Calculations on tetragonal Rb2CaCl2I2 [I4/mmm, tetragonal] (at 6 GPa) with LAK yield an atomic volume of 31.6 Å3/atom. With Hartree-Fock, we obtain for rhombohedral Mg5Se2Te3 [R3m, rhombohedral] a calculated electronic band gap of 8.14 eV. With HISS, we obtain for In3Ga2Al2As7 [I-4m2] a vt (polycrystal) of 2.862 km s⁻¹ and a θD from elastic constants of 325.1 K. Calculations on cubic platinum indium silicide PtInSi [F-43m, cubic] with PET-MAD-S 1.6 (machine-learned potential) yield an atomic volume of 19.1 Å3/atom. Calculations on PtCoO2 delafossite (+3% biaxial strain in the (10-10) plane, other dimensions held) with PBEsol yield an average electron speed at the Fermi level of 4.609 10⁵ m/s, a strain energy per atom of 36.40 meV/atom and a direction-averaged in-plane stress σip (positive for tension) of 17.71 GPa. With HSE06, we obtain for MgGa2SnN4 [Pmm2] a calculated electronic band gap of 1.69 eV. With PBEsol+DMFT, we obtain for cubic cesium sodium molybdenum fluoride Cs2NaMoF6 [Fm-3m, cubic] a largest persistent d-electron local moment in the paramagnet of 2.864 μ_B and a largest instantaneous d-shell magnetic moment of 2.958 μ_B. With AM05, we obtain for Hf2TiZr6Ag3 [Cmmm] (+3% biaxial strain in the (001) plane) a density of states N(E) averaged over approximately EF ± 0.4 eV of 0.940 states/eV per atom. With HSE06, we obtain for ZrTi3Si4 [Cm] (+2% uniaxial strain along [100]) a density of states N(E) averaged over approximately EF ± 0.2 eV of 0.240 states/eV per atom, a strain energy per atom of 3.361 meV/atom and a uniaxial tensile stress (negative in compression) of 3.555 GPa. With r²SCAN+SOC, we obtain for tetragonal vanadium palladium nickel germanide VPdNi2Ge2 [P4mm, tetragonal] (at 10 GPa) an atomic volume of 12.6 Å3/atom. Calculations on In3Ga2B2N7 [R3m] with r²SCAN (remark: doubtful: the gap is so narrow that the bands may be inverted) yield a harmonic mean of the directional hole effective masses of 0.356 m₀. With r²SCAN+SOC, we obtain for C11b Ti2Pd a density of states N(E) averaged over approximately EF ± 0.2 eV of 0.580 states/eV per atom and an average electron speed at the Fermi level of 4.432 10⁵ m/s. With r²SCAN, we obtain for trigonal Sb2AlAs3 [P-3m1, trigonal] a ρ0λ along c of 11.53 10⁻¹⁶ Ω m². Calculations on trigonal Ga5AlP4As2 [P3m1, trigonal] with r²SCAN (remark: without LO-TO splitting) yield an ω_max(Γ) of 462 cm^-1. With CAM-B3LYP, we obtain for monoclinic lithium calcium thorium telluride Li2CaThTe4 [P2/m, monoclinic] (remark: without LO-TO splitting) an ω_max(Γ) of 225 cm^-1. Calculations on triclinic silver tin fluoride AgSnF6 [P-1, triclinic] with LDA (remark: doubtful) yield an atomic volume of 13.1 Å3/atom. Measurements on it find a volume of 14.73 Å³/atom (diffraction).